* L21 Co₂FeAl: LDA density of states N(E) averaged over approximately EF ± 0.4 eV 0.576 states/eV per atom, spin polarization near the Fermi level -25.52 %, maximum local spin moment 2.617 Bohr magnetons [experiment: CoFe0.5Al0.5 (Pm-3m): ordered moment = 2.68 μB (film, 10 nm, for Fe, 300 K, XMCD sum rules)]